Calculated properties

- HfRuI6 [P-31m, no. 162], (0001) in-plane biaxial strain of -1.5%: rVV10 (remark: without LO-TO splitting) highest phonon wavenumber at q = 0 (without LO–TO splitting) 188 1/cm
- Y2CuAl [Fm-3m, no. 225]: WC (remark: without LO-TO splitting) highest phonon wavenumber at q = 0 (without LO–TO splitting) 250 1/cm
- Li2AgIrCl6 [P-3m1, no. 164]: HSE06 (remark: without LO-TO splitting) highest phonon wavenumber at q = 0 (without LO–TO splitting) 360 1/cm
- TaPd2Pt [P4/mmm, no. 123], in the unit cell of VPd2Pt: r²SCAN (remark: without LO-TO splitting) highest phonon wavenumber at q = 0 (without LO–TO splitting) 225 1/cm
- GeS2 [Fdd2, no. 43], +1.6% strain along [010], no Poisson relaxation: r²SCAN (remark: without LO-TO splitting) highest phonon wavenumber at q = 0 (without LO–TO splitting) 432 1/cm
- Pd2Ag2Zn [I4/mmm]: PET-OMat-S (machine-learned potential) (remark: without LO-TO splitting) highest phonon wavenumber at q = 0 (without LO–TO splitting) 202 1/cm
- cubic Ca2Sn [Fm-3m]: GGA-PBEsol (remark: without LO-TO splitting) highest phonon wavenumber at q = 0 (without LO–TO splitting) 174 1/cm
- HfRuNiAl [F-43m, no. 216]: optB86b-vdW (remark: without LO-TO splitting) highest phonon wavenumber at q = 0 (without LO–TO splitting) 281 1/cm
- GeSn5C2 [R3m]: PET-MAD-S 1.6 (machine-learned potential) (remark: without LO-TO splitting) highest phonon wavenumber at q = 0 (without LO–TO splitting) 649 1/cm
- Hg2Zn3SSe4 [R3m, no. 160]: PET-OMAD-S (machine-learned potential) (remark: without LO-TO splitting) highest phonon wavenumber at q = 0 (without LO–TO splitting) 307 1/cm
- PbGeSi6 [Amm2, no. 38]: GGA-PBEsol (remark: without LO-TO splitting) highest phonon wavenumber at q = 0 (without LO–TO splitting) 477 1/cm
- HfAs [P4/nmm, no. 129]: HISS (remark: doubtful: this method may have relaxed the cell to another structure than the given one; without LO-TO splitting) highest phonon wavenumber at q = 0 (without LO–TO splitting) 239 1/cm
- MgC2 [P42/mnm, no. 136]: r²SCAN+rVV10 (remark: without LO-TO splitting) highest phonon wavenumber at q = 0 (without LO–TO splitting) 1977 1/cm
- BiTeS [C2/m, no. 12]: rev-vdW-DF2 (remark: without LO-TO splitting) highest phonon wavenumber at q = 0 (without LO–TO splitting) 187 1/cm
- MgCd2S3 [I-4m2, no. 119], +1.5% axial strain in the [001] direction: r²SCAN (remark: without LO-TO splitting) highest phonon wavenumber at q = 0 (without LO–TO splitting) 355 1/cm
- Ga4AlAs3N2 [C2, no. 5], at 16 GPa: PET-OMAD-S (machine-learned potential) (remark: without LO-TO splitting) highest phonon wavenumber at q = 0 (without LO–TO splitting) 720 1/cm
- In3GaAlP5 [Cm, no. 8], at 4 GPa: GGA-PBEsol (remark: without LO-TO splitting) highest phonon wavenumber at q = 0 (without LO–TO splitting) 449 1/cm
- Cd4S3Se [Pmm2, no. 25]: r²SCAN (remark: without LO-TO splitting) highest phonon wavenumber at q = 0 (without LO–TO splitting) 288 1/cm
- Na2MgTiSe4 [I-4, no. 82], at 1 GPa: r²SCAN (remark: without LO-TO splitting) highest phonon wavenumber at q = 0 (without LO–TO splitting) 346 1/cm
- Ba4Zr3PbO12 [Im-3m, no. 229]: HSE06 (remark: without LO-TO splitting) highest phonon wavenumber at q = 0 (without LO–TO splitting) 771 1/cm
- SrMgAg [P4/nmm]: GGA-PBEsol (remark: without LO-TO splitting) highest phonon wavenumber at q = 0 (without LO–TO splitting) 228 1/cm
- Ge2STe [R-3m, no. 166]: PET-OMAD-S (machine-learned potential) (remark: without LO-TO splitting) highest phonon wavenumber at q = 0 (without LO–TO splitting) 234 1/cm
- LaScGa2 [P4/mmm, no. 123], +0.5% axial strain in the [001] direction: GGA-PBEsol (remark: without LO-TO splitting) highest phonon wavenumber at q = 0 (without LO–TO splitting) 201 1/cm
- NaH2N [P-421m, no. 113]: HSE06+D3 (remark: without LO-TO splitting) highest phonon wavenumber at q = 0 (without LO–TO splitting) 3443 1/cm; vs measured: NaH2N (Fddd): highest zone-centre phonon 3258 cm⁻¹ (powder, 295 K, Raman spectroscopy)
- MnSbO2I [P21/m, no. 11], in the unit cell of CdSbO2I: r²SCAN (remark: without LO-TO splitting) highest phonon wavenumber at q = 0 (without LO–TO splitting) 528 1/cm
- InCuOS [R-3m, no. 166]: MACE-MPA-0 (machine-learned potential) (remark: without LO-TO splitting) highest phonon wavenumber at q = 0 (without LO–TO splitting) 424 1/cm
- Y2NBi [P4/nmm, no. 129], (110) in-plane biaxial strain of +2%: PET-OMAD-S (machine-learned potential) (remark: without LO-TO splitting) highest phonon wavenumber at q = 0 (without LO–TO splitting) 492 1/cm
- Ir6Zn3Al2Ga [Immm, no. 71]: GGA-PBEsol (remark: without LO-TO splitting) highest phonon wavenumber at q = 0 (without LO–TO splitting) 330 1/cm
- Cd3Hg2Zn3S8 [P3m1, no. 156]: HSE06 (remark: without LO-TO splitting) highest phonon wavenumber at q = 0 (without LO–TO splitting) 333 1/cm
- SrPt2Ag3 [P6/mmm, no. 191]: GGA-PBEsol (remark: without LO-TO splitting) highest phonon wavenumber at q = 0 (without LO–TO splitting) 237 1/cm
- NaRhS2 [P-3m1]: GGA-PBEsol (remark: without LO-TO splitting) highest phonon wavenumber at q = 0 (without LO–TO splitting) 327 1/cm
- Ti4Bi2Sb5As [Amm2], +2.4% biaxial strain in the (010) plane: GGA-PBEsol (remark: without LO-TO splitting) highest phonon wavenumber at q = 0 (without LO–TO splitting) 260 1/cm